Sc2Cl3 (scandium sesquichloride) in C2/m was studied in r²SCAN, where its volume per atom equals 23.3 Å^3/atom.

Within PBE, the lithium yttrium silicide Li2YSi in Cmcm is found to have a volume per atom of 18.4 Å^3/atom.

NaBaInP2 in I-4m2 was studied in HSEsol, where its volume per atom equals 24.4 Å^3/atom.

Within r²SCAN, Ba3LuS4Cl in I4/mcm is found to have a volume per atom of 29.2 Å^3/atom.

Within r²SCAN, Cu2SiO4 in I-42m is found to have a volume per atom of 11.4 Å^3/atom.

Within PBE, NbGa4 intermetallic in Cmcm is found to have a volume per atom of 16.8 Å^3/atom.

the potassium beryllium arsenide K4BeAs2 in R-3m was studied in r²SCAN, where its volume per atom equals 34.3 Å^3/atom. Measurements on it find a volume of 34.33 Å³/atom (diffraction).

Within r²SCAN, YNi2Ge2 in I4/mmm is found to have a volume per atom of 15.9 Å^3/atom.

Within r²SCAN, NaCe(CO3)2 in Pmc21 is found to have a volume per atom of 11.7 Å^3/atom.

the strontium gold nitride Sr2AuN in Cmcm was studied in PBE, where its volume per atom equals 24.0 Å^3/atom. Experiment gives it a volume of 23.61 Å³/atom (diffraction).

GdMg2Au3 intermetallic in P-3m1 was studied in r²SCAN, where its volume per atom equals 20.1 Å^3/atom.

Within HSE06, M'-type yttrium orthotantalate is found to have a volume per atom of 12.3 Å^3/atom. When it is measured, the volume is 12.25 Å³/atom (diffraction).